{"compound": "Ti2SSe2Te", "space_group": "P3m1", "method": "PBE+D3(BJ)", "calculated band gap Eg [eV]": 0.00}
{"compound": "PdFe", "space_group": "No. 166", "system": "no spin", "method": "DFT (PBEsol)", "calculated band gap Eg [eV]": 0.00}
{"compound": "WO3", "space_group": "No. 129", "method": "HSE03", "calculated band gap Eg [eV]": 1.41, "expt.": "WO3 (monoclinic): band gap = 2.6 eV (approximate value)"}
{"compound": "BiPb2ScO6", "space_group": "No. 38", "system": "on the lattice of ScPb2TaO6", "method": "HSEsol", "calculated band gap Eg [eV]": 0.72}
{"compound": "Cd3SeTe2", "space_group": "No. 119", "method": "DFT (PBEsol)", "calculated band gap Eg [eV]": 0.48}
{"compound": "Cs2NaAlF6", "space_group": "Fm-3m", "method": "DFT (PBEsol)", "calculated band gap Eg [eV]": 6.94}
{"compound": "ZnLi", "space_group": "No. 166", "method": "DFT (PBEsol)", "calculated band gap Eg [eV]": 0.00}
{"compound": "Ni2B", "space_group": "I4/mcm", "system": "+2% biaxial strain in the (110) plane", "method": "DFT-LDA", "calculated band gap Eg [eV]": 0.00, "expt.": "unstrained Ni2B (I4/mcm): band gap = 0 eV (metallic, no gap)"}
{"compound": "Hf2Ge2PI", "space_group": "P4mm", "method": "r2SCAN meta-GGA", "calculated band gap Eg [eV]": 0.00}
{"compound": "SnVS4", "system": "two-dimensional (2D) nanosheet", "method": "LDA (VWN)", "calculated band gap Eg [eV]": 0.00}
{"compound": "SnZrPb2O6", "space_group": "No. 8", "method": "LAK", "calculated band gap Eg [eV]": 3.25}
{"compound": "Sn2ZrBa3O9", "space_group": "No. 123", "system": "-0.5% uniaxial strain along [001]", "method": "HSE06@PBE", "calculated band gap Eg [eV]": 3.17}
{"compound": "SiGe", "space_group": "Pmma", "system": "-2.4% uniaxial strain along [001]", "method": "HSE06 hybrid DFT", "calculated band gap Eg [eV]": 0.79, "expt.": "Si0.5Ge0.5 (alloy, amorphous): optical gap = 1.45 eV (film, hydrogenated a-Si,Ge:H, about 50 at.% Ge, glow discharge, Tauc plot)"}
{"compound": "IrRu4W", "space_group": "No. 38", "system": "-3.6% uniaxial strain along [100]", "method": "DFT (PBE)", "calculated band gap Eg [eV]": 0.00}
{"compound": "Hf2LaKO6", "space_group": "No. 121", "system": "-1.5% uniaxial strain along [001]", "method": "HSE06@PBE", "calculated band gap Eg [eV]": 5.94}
{"compound": "SnHfPb2O6", "space_group": "No. 123", "method": "DFT (PBE)", "calculated band gap Eg [eV]": 2.49}
{"compound": "Al3BP4", "space_group": "P-43m", "method": "PBE0", "calculated band gap Eg [eV]": 2.48}
{"compound": "TaNbW2O8", "space_group": "Pm", "system": "+3% uniaxial strain along [001]", "method": "DFT-LDA", "calculated band gap Eg [eV]": 0.00}
{"compound": "hexagonal Gd2O3", "space_group": "P-3m1", "method": "WC", "calculated band gap Eg [eV]": 2.96, "expt.": "Gd2O3 (bixbyite, Ia-3): band gap = 5.3 eV"}
{"compound": "Ta3N5", "space_group": "Cmcm", "system": "-2% biaxial strain in the (001) plane", "method": "DFT (PBEsol)", "calculated band gap Eg [eV]": 0.99}
{"compound": "MgB2", "space_group": "No. 191", "system": "on the lattice of HoB2", "method": "DFT (PBEsol)", "calculated band gap Eg [eV]": 0.00, "expt.": "unstrained MgB2 (phase not stated): band gap = 0 eV (a metal, no gap)"}
{"compound": "zincblende GaN", "system": "+2% biaxial strain in the (001) plane", "method": "HSE06@PBE", "calculated band gap Eg [eV]": 2.76, "expt.": "unstrained GaN (zincblende, F-43m): band gap = 3.3 eV (0 K, direct)"}
{"compound": "PtIrGeSi", "space_group": "No. 6", "system": "+3% biaxial strain in the (001) plane", "method": "BLYP", "calculated band gap Eg [eV]": 0.00}
{"compound": "tetragonal HfSrO3", "system": "+0.75% uniaxial strain along [100]", "method": "HSE06@PBE", "calculated band gap Eg [eV]": 5.79, "expt.": "unstrained HfSrO3 (cubic perovskite, Pm-3m): band gap = 6.1 eV"}
{"compound": "Sn3ZnO4", "space_group": "Pmm2", "system": "Pmm2 order with 45% unlike pairs", "method": "B3LYP", "calculated band gap Eg [eV]": 1.74}
{"compound": "ZnMgY4S8", "space_group": "No. 216", "system": "+0.75% uniaxial strain along [111]", "method": "DFT (PBEsol)", "calculated band gap Eg [eV]": 1.03}
{"compound": "brookite TiO2", "method": "PBE0", "calculated band gap Eg [eV]": 4.59, "expt.": "band gap = 3.26 eV (brookite)"}
{"compound": "Zr2Pb2N3F3", "space_group": "No. 47", "system": "at 5 GPa", "method": "DFT (PBEsol)", "calculated band gap Eg [eV]": 0.00}
{"compound": "TiZrS4", "space_group": "P3m1", "system": "+1.5% uniaxial strain along [11-20]", "method": "WC", "calculated band gap Eg [eV]": 0.22}
{"compound": "SnGe4SiN8", "space_group": "No. 12", "method": "HSE06@PBE", "calculated band gap Eg [eV]": 2.39}
{"compound": "SiO2", "space_group": "C2", "system": "-1% uniaxial strain along [010]", "method": "PBE0", "calculated band gap Eg [eV]": 8.31, "expt.": "unstrained SiO2 (phase not stated): band gap = 9.0 eV (indirect)"}
{"compound": "cubic perovskite SnPbO3", "method": "B3LYP", "calculated band gap Eg [eV]": 3.32, "expt.": "SnPbO3 (Fd-3m): band gap = 2.8 eV (powder, UV-vis diffuse reflectance)"}